* PbHfO3 (Pbam), compare: mixture: DFT (LDA) volume V calculated within the local density approximation (LDA) 13.52 Å³ per atom, LDA-calculated formation enthalpy ΔH_f at 0 K -2.816 eV per atom [measured: volume 14.10 Å³/atom (100 K, diffraction)]
* Cs2MgS3 (Pbcm): r²SCAN+rVV10 crystal density 3.37 g cm⁻³, decomposition energy ΔE_d (compound minus competing phases) 60 meV/atom, energy of cohesion 3.39 eV per atom
* Sr5Ge3 (P4/ncc), (001) surface: DFT (r2SCAN) surface energy 0.74 J m⁻²
* rocksalt AsSc (Fm3̄m), hydrogen at an interstitial site: DFT (r2SCAN) H binding energy (one added atom) -1.05 eV, excess volume of the cell with one added H atom over the pristine cell 1.5 Å³, net spin moment change of the simulation cell after inserting one hydrogen atom 0.00 Bohr magnetons
* Mg3BN3 (P4/mmm): DFT (r2SCAN) ionisation energy of a hydrogen-like donor 30.1 meV, a_B* of a hydrogen-like donor 17.9 angstrom, static relative permittivity ε_r screening a point charge 13.2
* Ag₇C₃₂N₂₄Rh (P1): r²SCAN+D4 crystal density 2.69 g cm⁻³, decomposition energy ΔE_d (compound minus competing phases) 518 meV/atom
* Ca3MgSe4 (Pm-3m): r²SCAN+rVV10 bulk modulus 56 GPa
* cubic Laves phase CaPt₂: DFT (r2SCAN) mean atomic volume 18.7 Å³ per atom
* gallium aluminum oxide GaAlO₃ (R3c): DD-RSH-CAM with spin-orbit coupling calculated band-gap energy 7.49 eV [measured: GaAlO3 (alloy, R-3c): band gap 6.45 eV (film, XPS energy-loss onset)]
* Y2ZnF8 (P21/c): DD-r²SCANH with spin-orbit coupling difference between the lowest direct and fundamental band gaps (E_dir − E_g) in DD-r2SCANH 0.00 eV
* Cs3Ga2AlTe6 (C2/c): r²SCAN+rVV10 bulk modulus 14 GPa
* AlC₂NSi₂ (Cmc2₁), (110) facet: DFT (r2SCAN) surface energy 2.46 J m⁻²
* PbI2 (Ibam): HSE06+D3 calculated E_g^dir 2.61 eV, crystal density 6.54 g cm⁻³, decomposition energy ΔE_d (compound minus competing phases) 145 meV/atom [measured: PbI2 (2H, P-3m1): band gap 2.53 eV; PbI2 (P-3m1): density 6.16 g/cm³ (specific gravity)]
* tantalum indium selenide Ta₂₄InSe₇ (P4mm): r²SCAN+rVV10 net spin moment 0.00 μB/atom
* barium bismuth iodide Ba₅BiI₅ (C2/m), neutral iodine monovacancy, I-rich growth conditions: r²SCAN+rVV10 formation energy 3.63 eV
* Ba₇MnMo₇NaO₃₂ (P4̄): hybrid DFT (HSE06) calculated band-gap energy 2.57 eV
* magnesium technetium oxide MgTc₂O₈ (P3̄m1), neutral oxygen monovacancy, O-rich growth conditions: DFT (r2SCAN) formation energy 3.49 eV
* hawleyite (CdS): hybrid DFT (HSE06) calculated E_g^dir 2.14 eV [measured: band gap 2.4 eV (sphalerite)]
* orthorhombic Bi₂Se₃: r²SCAN+D4 bulk modulus 28 GPa [measured: Bi2Se3 (R-3m): bulk modulus 32.9 GPa (powder, equation-of-state fit)]
* In₃₁NbSbSn₁₅Te₁₆ (P1): r²SCAN+rVV10 E_f -0.17 eV per atom
* intermetallic Sr₃Au₄Al₄ (I4̄3m): DFT (r2SCAN) mean atomic volume 23.4 Å³ per atom
* ordered Mg₀.₇₅Zn₀.₂₅O (P6₃/mmc): hybrid DFT (HSE06) N_v*K* (electrons, HSE06) 1, HSE06 electron effective mass along the lightest direction 0.34 m0, HSE06 electron effective mass along the heaviest direction 0.36 m0, assured electron complexity factor (HSE06) 1, assured electron density-of-states effective mass (HSE06) 0.34 m0, smallest vertical energy difference, up to 5 eV, between the electron band and the next band near the conduction band edge in HSE06 3.71 eV
* GaGe₄RbSe₁₀ (Pc): r²SCAN+rVV10 mean atomic volume 30.8 Å³ per atom
* LaSiAsO6 (P312): DFT (r2SCAN) crystal density 5.34 g cm⁻³, decomposition energy ΔE_d (compound minus competing phases) 97 meV/atom, energy of cohesion 5.82 eV per atom
* phenacite-type Ge₃N₄: DFT (r2SCAN) crystal density 5.23 g cm⁻³, decomposition energy ΔE_d (compound minus competing phases) -129 meV/atom, energy of cohesion 4.52 eV per atom [measured: Ge3N4 (phase not stated): density 5.2 g/cm³]
* CoAlO3 (R32): DFT (r2SCAN) calculated E_g^dir 1.94 eV
* tungsten cobalt boride W₄CoB₄ (C2/m), (201̄) facet, nonmagnetic calculation: DFT (r2SCAN) work function 4.33 eV
* Cs₂GeSe₃ (C2/m): r²SCAN+rVV10 mean atomic volume 37.0 Å³ per atom
* potassium molybdenum oxide K₃MoO₅ (P4/nmm): r²SCAN+U highest magnetic moment on any atom 0.92 Bohr magnetons, μ_0M 0.00 T, energy change from FM to the most stable non-FM ordering -3 meV per magnetic atom
* LiAl2TaW2N6 (Cmcm), (310) surface: DFT (r2SCAN) ionization potential 4.04 eV
* Hf₃N₂Te (P6₃/mmc): DFT (r2SCAN) crystal density 12.78 g cm⁻³, decomposition energy ΔE_d (compound minus competing phases) 273 meV/atom, energy of cohesion 6.44 eV per atom, total DOS at the Fermi energy 0.21 per eV per atom
* kyawthuite (BiO₄Sb) (C2/c), (100) facet, slab: large: the study of adsorption in HSE06 (starting from r²SCAN's structures) ΔE_ads(H₂O) at the HSE06 level -0.62 eV